First-principles data

[r2SCAN+U] FeCO3 (iron carbonate) (#15): volume per atom = 10 A^3/atom [measured: FeCO3 (R-3c): volume 9.77 Å³/atom (diffraction)]
[DFT (r2SCAN)] johachidolite (CaAlB3O7): D_calc = 3.45 g/cm³, energy relative to the most stable decomposition products = -5 meV per atom, cohesive energy = 6.63 eV/atom [measured: density 3.37 g/cm³ (johachidolite, measured specific gravity)]